Simulation summary

Sb3Al2AsN2P2 in Cm, on the lattice of In3Al2AsN2P2
functional: GGA-PBEsol
calculated band gap: 0.00 eV

thortveitite-type indium disilicate, +2% uniaxial deformation along [001], cell otherwise fixed
functional: DD-PBE0
remark: doubtful: the step to a band edge, which was taken from another method's bands, may not hold here
calculated band gap: 6.04 eV

ordered Rb0.5Cs0.5ZnAs in #164
functional: PBE0
calculated band gap: 1.65 eV

LaYSbO2 in I4mm
functional: SCAN
calculated band gap: 0.00 eV

PtRh3 in #65
functional: HISS
calculated band gap: 0.00 eV

NbWSnP in Imm2
functional: TM
calculated band gap: 0.00 eV

Fe2Ga2S5 in P-3m1, +2.4% uniaxial strain along [11-20], other dimensions held
functional: HSE
remark: not the ground state
calculated band gap: 1.49 eV

V4CrFe in P4/mmm, +2% biaxial strain in the (001) plane
functional: r²SCAN
calculated band gap: 0.00 eV

ordered CdS0.25Se0.75 in #6, under biaxial strain of -1.6% in the (001) plane
functional: r²SCANh
calculated band gap: 1.71 eV

PTO in #11, under biaxial strain of +3% in the (100) plane
functional: r²SCAN+SOC
calculated band gap: 3.20 eV

NbNi4Ga in C2/m, -2% biaxial strain in the (010) plane
functional: HSE
remark: doubtful: it relaxed to a cell whose proportions differ from the given one's by over 8%
calculated band gap: 0.00 eV

Sn2Ca2SiP in #99
functional: optB88-vdW
calculated band gap: 0.00 eV

VMgO3 in #63
functional: PBEsol+SOC
calculated band gap: 0.89 eV

GaAgCl3Br in #1, +2% strain applied along the [100] axis
functional: HISS
calculated band gap: 5.38 eV

CuBiZrS4 in Imma
functional: HSE
calculated band gap: 0.99 eV

Al4Co5Ge in #123, +0.5% strain applied along the [001] axis
functional: GGA-PBEsol
calculated band gap: 0.00 eV

ordered Cd0.5Zn0.5S0.75Se0.25 in #25
functional: DD-PBE0
calculated band gap: 2.31 eV

PbGe5 in #186
functional: GGA-PBEsol
calculated band gap: 0.00 eV

TaTl2KSe4 in #121
functional: HSE
calculated band gap: 2.91 eV

AuBaO2 in #194, +2.25% shear, axes [0001] and [11-20]
functional: HSE
calculated band gap: 0.00 eV

Pd2HfMg in #225, under biaxial strain of +3% in the (111) plane
functional: LDA
calculated band gap: 0.00 eV

niobium monoxide in #221, +1% strain applied along the [111] axis
functional: GGA-PBEsol
calculated band gap: 0.00 eV
expt.: unstrained NbO (Pm-3m): band gap = 0 eV (a metal, no gap)

NaK3Rb2O2Te in #25
functional: HSE
calculated band gap: 1.69 eV

rutile vanadium dioxide, (110) plane strained biaxially by +1.5%, remaining dimensions unchanged
functional: rev-vdW-DF2
calculated band gap: 0.00 eV
expt.: unstrained VO2 (monoclinic M): band gap = 0.7 eV (approximate, insulating low-temperature phase)